First-principles data

crystal	symmetry	case	functional	remark	result	experiment
Ba2LiScO4	P4/mmm	+1% biaxial strain in the (001) plane	WC	-	theoretical band gap 1.87 eV	-
Mn2Fe5	R-3m	-	DFT-r2SCAN	doubtful: it includes the strain energy of another functional's geometry	formation energy 0.70 eV/atom	-
CdSe	-	2D form	WC	doubtful	electron affinity 4.94 eV	-
CaMn2Al9	P6/mmm	-	DFT-PBE	-	net magnetic moment 0.00 μB/atom	-
1T-SnSe2	P-3m1	-	PBE+D3(BJ)	without LO-TO splitting	highest zone-center phonon frequency 240 cm-1	-
WAl	Cmmm	-	DFT-r2SCAN	-	density of states within about 0.2 eV of the Fermi level 0.414 states/eV per atom	-
HfSnI8	P2	-	DFT (LDA)	-	theoretical smallest direct gap 0.547 eV	-
Bi2ScAlO6	R3	-	DFT-PBEsol	-	formation energy -2.33 eV/atom	-
AlBN2	Pm	-1.2% biaxial strain in the (001) plane	rev-vdW-DF2	-	lattice constant a 3.098 Å; lattice constant b 2.761 Å; lattice constant c 4.459 Å; density 2.919 g/cm³; mean distance to the nearest neighbour 1.531 Å; shortest distance from B to its first shell of neighbours 1.375 Å	-
Ca4AlGa3Si4H4	P3m1	-	optB88-vdW	doubtful: it includes the strain energy of another functional's geometry	formation energy -0.47 eV/atom	-
In3Ga2PAs4	R3m	-	PET-OMat-S (machine-learned potential)	-	lowest optical phonon at the zone centre (negative if imaginary) 33.69 cm⁻¹	-
B1 YAs	-	-	AM05	-	density of states within about 0.2 eV of the Fermi level 0.119 states/eV per atom; shear modulus (Hill average) 53.13 GPa; Young's modulus (Hill average) 130.8 GPa; elastic constant C11 196.5 GPa; elastic constant C12 23.46 GPa; elastic constant C44 37.90 GPa	-
K2SnCSiO7	P21/m	-	SevenNet-0 (machine-learned potential)	-	shear modulus (Hill average) 14.50 GPa; Young's modulus (Hill average) 39.27 GPa; Poisson's ratio (Hill average) 0.354; longitudinal speed of sound in a polycrystal 4.639 km/s; transverse speed of sound in a polycrystal 2.206 km/s; elastic Debye temperature 291.9 K	-
Mg5ZnO6	C2/m	-	HSE06@PBE	-	theoretical smallest direct gap 5.477 eV	-
SrCaHf2O6	P4/mmm	-	MACE-MPA-0 (machine-learned potential)	-	volume 14.0 Å³/atom	-
LaScAl2O6	I-42m	at 1.5 GPa	HSE06+D3(BJ)	-	theoretical smallest direct gap 4.661 eV	-
Mg6Zn2PN	P4/mmm	using the Mg6Zn2BN cell parameters	DFT-PBE	-	mean distance to the nearest neighbour 2.330 Å; mean distance from the P site to its 6 nearest neighbours 2.287 Å	-
3R-CaSi2	R-3m	-1.2% (0001) biaxial strain	DFT-PBE	-	lowest optical phonon at the zone centre (negative if imaginary) 165.4 cm⁻¹	-
WSeTe	P-3m1	+2% biaxial strain in the (0001) plane	HSE06@PBE	-	theoretical band gap 0.99 eV	-
In2GaP3	I-4m2	-	DFT-PBEsol	-	shear modulus (Hill average) 37.14 GPa; Young's modulus (Hill average) 95.00 GPa; elastic constant C11 128.3 GPa; elastic constant C12 30.36 GPa; elastic constant C13 55.24 GPa	-
Mg2SeTe	Pmn21	-	DFT-PBEsol	-	volume 29.5 Å³/atom	-
Au4CoAgSn6	P3m1	-	PET-OMat-S (machine-learned potential)	-	elastic constant C44 25.68 GPa; Poisson's ratio (Hill average) 0.368; longitudinal speed of sound in a polycrystal 3.060 km/s; transverse speed of sound in a polycrystal 1.397 km/s; elastic Debye temperature 165.9 K	-
Au3Sn	P-6m2	at 10 GPa	DFT (LDA)	-	density of states within about 0.2 eV of the Fermi level 0.305 states/eV per atom; mean Fermi velocity 11.48 10⁵ m/s	-
Föppl-structure LiO	-	-	DFT-PBEsol	-	mean electron effective mass 0.90 m_e	-
BaTaNb2O6	Cm	-	DFT (LDA)	-	volume 12.7 Å³/atom	-
WMoO4	-	sheet	DFT-PBEsol	-	ionization energy 6.56 eV	-
Ge6SeTe5	Cm	+2% (001) biaxial strain	DFT (LDA)	-	volume 26.0 Å³/atom	-
NaCl-type ZnS	-	-	PBE+D3(BJ)	doubtful	density of states within about 0.2 eV of the Fermi level 0.119 states/eV per atom	-
NaLaSn2O6	Fm-3m	pressurized to 12 GPa	DFT-PBE	-	lattice constant a 7.960 Å; density 6.523 g/cm³; mean distance to the nearest neighbour 2.155 Å	-
BAl3N2P2	Pm	-	DFT-PBE	-	volume 13.3 Å³/atom	-
Sr2HgCrS4	P4/mmm	+1.5% [001]/[100] shear strain	DFT-PBE	-	theoretical band gap 0.57 eV	-
B2 CoGa	-	-	PET-OMat-S (machine-learned potential)	-	volume 12.0 Å³/atom	volume = 11.92 Å³/atom (diffraction)